Simulation summary

A (001)-oriented surface of epsilon-iron monosilicide (4.5 Å film) was studied in rev-vdW-DF2 (remark: doubtful), where its E_vac − E_VBM equals 4.9 eV.

Within DFT (PBEsol), a (100)-oriented surface of Au5Li2 (C2/m) (14.0 Å film) is found to have an electron work function of 4.6 eV.

A C-on-O substitution (6-fold site) in tetragonal Cu3Ba2YO6 (8.33% C) was studied in r2SCAN meta-GGA, where its N(E) within ~0.4 eV of EF equals 0.157 states/eV per atom.

HfZr (C2/m) was studied in DFT (PBE), where its mean interatomic distance between hafnium and its 12 nearest neighbouring atoms equals 3.188 Å and its mean interatomic distance between zirconium and its 12 nearest neighbouring atoms equals 3.191 Å.

A (110)-oriented surface of RuMo (Pm-3m) (11.0 Å film) was studied in DFT (PBE) (remark: doubtful: the cells may differ in a second way, such as a distortion that only some of them made, so their differences needn't come from the stated change), where its mean nearest-neighbour (NN) spacing equals 2.652 Å, its z_max − z_min of the slab's atomic positions equals 9.606 Å and its min. internuclear distance equals 2.529 Å.

Within TPSS, a N-on-O substitution (next to 2 Sn) in SnTi2Ba3O9 (Cmm2) (11.1% N) is found to have a net magnetic moment of the simulation cell (spin only) of 1 μ_B and a largest atomic spin magnetic moment of 0.544 μ_B.

Al4PAs2Sb (Cm) was studied in DFT (PBEsol), where its computed Eg equals 0.8 eV.

Within DFT (PBE), a (11-20)-oriented surface of In2SbBi (R3m) (7.2 Å film) is found to have an EA of 4.1 eV.

Within LDA (VWN), Janus SnSSe (P3m1) is found to have a computed Eg of 0.6 eV. In the lab, SnSSe (alloy, P-3m1) shows a band gap of 1.59 eV (nanostructure, diffuse reflectance).

Within r2SCAN meta-GGA, a Se-on-As substitution in a sheet of In2AsBi (11.1% Se) is found to have a N(E) within ~0.4 eV of EF of 0.230 states/eV per atom.

vacancy-ordered double perovskite rubidium hexabromostannate was studied in WC, where its computed lowest direct band-gap energy E_dir equals 1.168 eV.

A Cu-on-Ni substitution (next to 4 Al and 10 Ni) in Al2Ni3 (P4/mmm) (1 in 24) was studied in DFT (PBEsol), where its N(E) within ~0.4 eV of EF equals 0.628 states/eV per atom, its spin polarization near EF equals -3.93 % and its largest atomic spin magnetic moment equals 0.108 μ_B.

ordered PdAs0.5P1.5 (P1) was studied in DFT (PBEsol), where its atomic volume equals 17 A^3/atom.

A neutral Sn-on-Cd antisite in SnCdBaH2 (P3m1) (40-atom cell, from the pure elements) was studied in PET-OMAD-S (machine-learned potential), where its formation enthalpy equals 0.4 eV.

Nb3HfC2N2 (P-6m2) was studied in DFT (PBE), where its N(E) within ~0.4 eV of EF equals 0.369 states/eV per atom.

Within DFT (PBE), the (100) surface of Pd2GeSi (Pmn21) (7.0 Å film) is found to have a computed Eg of 0.0 eV.